DFT results

Ga₂AlN₃ (space group #119), (001) in-plane biaxial strain of +1% | hybrid DFT (HSE06) | calculated smallest valence-to-conduction band gap at the same k-point: 3.720 eV [experimental value: Ga2AlN3 (alloy, P63mc): band gap 4.09 eV (film, photoluminescence peak)]
sodium beryllate (space group #139) | DFT-PBE | calculated smallest valence-to-conduction band gap at the same k-point: 2.588 eV